First-principles data

RbErO2 [R-3m] was studied in MACE-MPA-0+D3(BJ) (machine-learned potential), where its volume equals 16.7 Å³ per atom. In experiments on RbErO2 (R-3m), the volume is 16.66 Å³/atom (diffraction). NbPdTa [P4/nmm] was studied in MACE-MPA-0 (machine-learned potential), where its volume equals 17.1 Å³ per atom.